Zn₄SSeTe₂ [No. 111]
functional: Stillinger-Weber (force field)
V/N: 25 Å^3/atom

D1a WNi₄, +1% uniaxial strain along [100]
functional: r²SCAN
V/N: 11 Å^3/atom
measured: unstrained WNi4 (I4/m): volume 11.67 Å³/atom (diffraction)